DFT results

Task: estimate the r2SCAN+rVV10 result for CsTl2ScCl6 (F-43m).
Answer: net moment 0.0 μB per atom

Task: estimate the r²SCAN result for Ag1 Cs2 F6 Ir1 (Fm-3m).
Answer: net moment 0.0 μB per atom

Task: estimate the GGA-PBE result for B2 Ce1 N2 Ta2 (R-3m).
Answer: net moment 0.0 μB per atom

Task: estimate the r²SCAN result for Cl2 Li2 O6 (Pmn21).
Answer: net moment 0.0 μB per atom

Q: What does r2SCAN+rVV10 give for K3CuCl5 (C2/c) (remark: the magnetic order is undecided)?
A: The net moment is 0.1 μB per atom.

Task: estimate the r²SCAN result for O6 Si1 Th2 (C2/c).
Answer: net moment 0.0 μB per atom

Q: What does GGA-PBE give for Al2 C3 N6 (C2/m)?
A: The net moment is 0.0 μB per atom.

Task: estimate the r2SCAN+rVV10 result for H12 K3 Li1 O20 S4 (P1).
Answer: net moment 0.0 μB per atom

Q: What does r2SCANh give for CaCdO2 (P63/mmc)?
A: The net moment is 0.0 μB per atom.

Task: estimate the GGA-PBE result for Hf9 Os8 Pd2 (I4/mmm).
Answer: net moment 0.0 μB per atom

Q: What does HSE06+D3 give for LuOBr (R-3m)?
A: The net moment is 0.0 μB per atom.

Task: estimate the r2SCAN+rVV10 result for UO2(OH)2·H2O (C2/c).
Answer: net moment 0.0 μB per atom

Q: What does r2SCAN+D4 give for F7 Lu1 Te1 (P-1)?
A: The net moment is 0.0 μB per atom.

Q: What does r²SCAN give for Ca3Sc2Ge3O12 (Ia-3d)?
A: The net moment is 0.0 μB per atom.

Q: What does r2SCAN+U give for Ca3 Co2 O6 (C2/c)?
A: The net moment is 0.0 μB per atom.
In experiments on Ca3 Co2 O6 (R-3c), the saturation moment per atom is 0.4182 μB (single crystal, 10 K, SQUID magnetometry).

Task: estimate the r²SCAN result for Al2 Be1 Gd2 Li1 (C2/m).
Answer: net moment 0.0 μB per atom

Task: estimate the r2SCAN+rVV10 result for Pb2HgO2Br2 (C2/m).
Answer: net moment 0.0 μB per atom

Q: What does GGA-PBE give for B2 C1 Fe3 V3 (P-62m)?
A: The net moment is 0.1 μB per atom.

Q: What does r2SCAN+rVV10 give for B2SeS (P3m1)?
A: The net moment is 0.0 μB per atom.

Q: What does r2SCAN+U give for Cs4 Fe5 O10 (C2)?
A: The net moment is 0.0 μB per atom.

Task: estimate the GGA-PBE result for Eu2Nb5O9 (P4/mmm).
Answer: net moment 0.9 μB per atom

Task: estimate the r2SCAN+U result for CeU2O6 (P3m1).
Answer: net moment 0.0 μB per atom

Q: What does r²SCAN give for Au3 Gd1 Mg2 (P-3m1)?
A: The net moment is 1.3 μB per atom.

Task: estimate the r²SCAN result for Cd1 Cs2 Ge1 I6 (Pm).
Answer: net moment 0.0 μB per atom

Q: What does GGA-PBE give for inverse trirutile V2WO6?
A: The net moment is 0.0 μB per atom.

Q: What does r²SCAN give for K2MgPdF6 (Pmma)?
A: The net moment is 0.2 μB per atom.

Task: estimate the GGA-PBE result for Ir1 Li2 Sn1 (F-43m).
Answer: net moment 0.0 μB per atom

Q: What does rev-vdW-DF2 give for Br2 Ge1 H2 (P21)?
A: The net moment is 0.0 μB per atom.

Q: What does GGA-PBEsol give for Er2Rh3Zn (P-3m1) (remark: 4f moments left out)?
A: The net moment is 0.0 μB per atom.

Q: What does r2SCAN+rVV10 give for ilmenite-type MnVO3 (P-1)?
A: The net moment is 0.0 μB per atom.

Task: estimate the r2SCAN+rVV10 result for Ag1 F3 Li1 (Cc).
Answer: net moment 0.0 μB per atom

Task: estimate the r²SCAN result for Ca1 Mn2 Sb2 (P-3m1).
Answer: net moment 0.0 μB per atom